We ran r²SCAN+rVV10 on CsNa₅As₂ [Immm, #71] and found that its average volume per atom is 32.5 Å^3/atom. We ran DFT (PBE) on HoCoBS [P4/nmm, #129] (remark: 4f moments left out) and found that its magnetization M is 0.00 μB/atom. We ran HSE06+D3 on BiGaO₃ [R3c, #161] and found that its computed electronic band gap is 4.34 eV. We ran r2SCAN meta-GGA on Re₈Cu₃Al₈ [I4/mmm, #139] (NM calculation) and found that its formation enthalpy is -0.27 eV per atom. When CrCl2 [Immm] is calculated with r²SCAN+rVV10, the formation enthalpy is -1.39 eV per atom. Experimentally, CrCl2 (orthorhombic, Pnnm) has a formation enthalpy of -94.5 kcal/mol, or -1.37 eV/atom (298 K). When ScB₂CO₆ [P1, #1] is calculated with r2SCAN meta-GGA, the magnetization M is 0.00 μB/atom. When YHfO2N [P1] is calculated with r2SCAN meta-GGA, the average volume per atom is 12.9 Å^3/atom. We ran r2SCAN meta-GGA on Gd₂CoGe₂ [C2/m, #12] and found that its formation enthalpy is -0.74 eV per atom. We ran r2SCAN meta-GGA on AmCrB₄ [Cmmm, #65] and found that its density is 9.25 g/cm³, its E_coh is 5.59 eV per atom and its density of states at the Fermi level is 0.467 per eV per atom. We ran r2SCAN meta-GGA on PrAuSn [P6₃mc, #186] and found that its density is 9.92 g/cm³, its energy relative to the most stable decomposition products is 13 meV/atom and its density of states at the Fermi level is 0.14 per eV per atom. When Tb₂Ir₂CuBe [C2/m, #12] is calculated with r2SCAN meta-GGA, the density is 13.01 g/cm³, the energy relative to the most stable decomposition products is 48 meV/atom and the density of states at the Fermi level is 0.47 per eV per atom. When Sr2SiP4 [I-42d] is calculated with r2SCAN meta-GGA, the density is 3.24 g/cm³, the energy relative to the most stable decomposition products is 2 meV/atom and the E_coh is 4.02 eV per atom. When LiNi₂Ga [I4/mmm, #139] is calculated with DFT (PBE), the average volume per atom is 11.6 Å^3/atom. When PuOF [P4/nmm] is calculated with r2SCAN meta-GGA, the computed direct gap E_g^dir is 0.54 eV. We ran r2SCAN meta-GGA on LiRuO₃ [R32, #155] and found that its computed direct gap E_g^dir is 0.89 eV. When TlSbO₃ [Pbcm, #57] is calculated with r²SCAN+rVV10, the formation enthalpy is -1.15 eV per atom. When Zr₂PbN [P6₃/mmc, #194] is calculated with r2SCAN meta-GGA, the magnetization M is 0.00 μB/atom. We ran DFT (PBE) on K₂OsO₂Cl₄ [I4/mmm, #139] and found that its average volume per atom is 25.6 Å^3/atom. In the lab, it shows a volume of 23.76 Å³/atom (diffraction). We ran r²SCAN+rVV10 on La₄C₂I₅ [Immm, #71] and found that its computed electronic band gap is 0.00 eV. When BaPtSn₃ [I4mm, #107] is calculated with DFT (PBE), the average volume per atom is 27.8 Å^3/atom. We ran r2SCAN meta-GGA on TaMo₄Sb₄ [I4/m, #87] and found that its shear modulus G is 72 GPa and its modulus of elasticity in tension is 180 GPa. We ran r2SCAN meta-GGA on CaRh₃Ge₂ [P6/mmm, #191] and found that its average volume per atom is 17.0 Å^3/atom. When NaTlTe2 [I-42d] is calculated with r²SCAN+rVV10, the average volume per atom is 38.8 Å^3/atom. When KMn₂ScS₄ [P3̄m1, #164] is calculated with r2SCAN meta-GGA, the average volume per atom is 22.3 Å^3/atom.